r2SCAN gives Mg2Ir5B2As in P4/mbm an atomic volume of 13 Å³ per atom.
r2SCAN+U predicts that Mg5Fe6O11 in C2 has an atomic volume of 10 Å³ per atom.
r2SCAN+rVV10 gives TlHg2ScF6 in Pmmm an atomic volume of 17 Å³ per atom.
r2SCAN predicts that monoclinic V5O11 in C2/m has an atomic volume of 12 Å³ per atom.
r2SCAN predicts that monoclinic BaZn(CN)4 in P2/c has an atomic volume of 20 Å³ per atom.
PBE+D3 gives triclinic Si2N2H3Cl13 in P1 an atomic volume of 25 Å³ per atom.
Experimentally, AgInTe2 (I-42d) has a volume of 33.02 Å³/atom (diffraction). r2SCAN predicts that chalcopyrite AgInTe2 has an atomic volume of 34 Å³ per atom.
r2SCAN gives LiSr2Cd in Fm-3m an atomic volume of 35 Å³ per atom.